DFT results

When trigonal K6O2Te [P-31m] (fixed K6O2Se cell) is calculated with HSE06, the theoretical band gap is 2.1 eV.

We ran HSE06 on PbO2 [C2/m] (+2% uniaxial strain along [010]) (remark: doubtful) and found that its theoretical band gap is 0.8 eV. As measured, unstrained PbO2 (β, P42/mnm) has an optical gap of 1.7 eV.

When tetragonal TiPd2 [I4/mmm] (uniaxial [100] strain of +2%) is calculated with PBEsol, the theoretical band gap is 0.0 eV.

We ran evGW0@r²SCAN on rhombohedral ScBi3Se6 [R3m] and found that its theoretical band gap is 1.1 eV.

We ran GW (G0W0 from PBEsol) on tetragonal ZrO2 (zirconia) [P42/nmc] and found that its theoretical band gap is 5.7 eV. When it is measured, the band gap is 5.8 eV (tetragonal).

We ran HSE06 on triclinic HfZr3Sb2 [P1] and found that its theoretical band gap is 0.0 eV.

When ScNbSn [P4/nmm] is calculated with rev-vdW-DF2, the theoretical band gap is 0.0 eV.

When triclinic Na2AlGaS3Te [P1] is calculated with DD-PBE0, the theoretical band gap is 4.2 eV.

When tetragonal VMo2B2 [P4/mbm] is calculated with HSE06, the theoretical band gap is 0.0 eV.

We ran r2SCAN on tetragonal K2FeGeTe4 [I-42m] (+1% axial strain along [001] at fixed cross-section) and found that its theoretical band gap is 0.3 eV.

We ran LDA on tetragonal FrLiHgS2 [I-4m2] and found that its theoretical band gap is 0.9 eV.

When trigonal ZnHfN2 [P3m1] (external pressure of 15 GPa) is calculated with B1WC, the theoretical band gap is 3.4 eV.

When monoclinic Sr2TaNbO7 [Cm] is calculated with HSE06, the theoretical band gap is 5.8 eV.

We ran HSE06 on trigonal LuIn2GaN4 [P3m1] and found that its theoretical band gap is 1.7 eV.

We ran EV93 on orthorhombic ZnV2O6 (zinc metavanadate) [Amm2] and found that its theoretical band gap is 1.7 eV. Experiment gives ZnV2O6 (C2/m) a band gap of 2.09 eV (powder, diffuse reflectance).

We ran r2SCAN on monoclinic VMoNbS6 [Cm] (+1% (001) biaxial strain) and found that its theoretical band gap is 0.0 eV.